Computed values

Q: What does PBE give for orthorhombic GeSi7 [Cmm2]?
A: The mean atomic volume is 22 A^3/atom.

Q: What does MACE-MPA-0 (machine-learned potential) give for NbRu2Al [Fm-3m]?
A: The mean atomic volume is 15 A^3/atom.
Measurements on it find a volume of 14.43 Å³/atom (diffraction).